First-principles data

CdSiAs2 [Pna21]; HSE; calculated energy gap: 1.64 eV [measured: CdSiAs2 (I-42d): band gap 1.6 eV]
LiPbF3 [R-3]; rev-vdW-DF2; calculated energy gap: 4.22 eV
SrMgF4 [Cmc2_1]; PBE0; calculated energy gap: 9.80 eV
K3Pt2O4 [Cmcm]; r²SCAN; calculated energy gap: 0.05 eV
KNbS2 [P6_3/mmc]; HSE06+D3; calculated energy gap: 1.37 eV
Ra2HfWO6 [I4/mmm]; HSE; calculated energy gap: 0.48 eV
Na2Ag(CN)3 [Cm]; HSE; calculated energy gap: 3.84 eV
Hf3Ni4Sb4 [I-42m]; HSE; calculated energy gap: 0.85 eV
TlBiSn2S6 [Pmn21]; r2SCAN+rVV10; calculated energy gap: 1.38 eV
Cs4PdBr2 [Cmmm]; r2SCAN+rVV10; calculated energy gap: 0.46 eV
LiLuO2 [P6_3mc]; HSE; calculated energy gap: 5.91 eV
BaCdV2O6 [Fm-3m]; r²SCAN; calculated energy gap: 0.00 eV
Tl4HfS4 [I41/a]; GGA-PBE; calculated energy gap: 2.57 eV
Ba7Hf2O11 [I4/mmm]; HSE; calculated energy gap: 3.85 eV
Li3Mn4Ni4Ge4 [R3m]; r²SCAN; calculated energy gap: 0.00 eV
K2BiIO6 [R-3]; GGA-PBE; calculated energy gap: 0.97 eV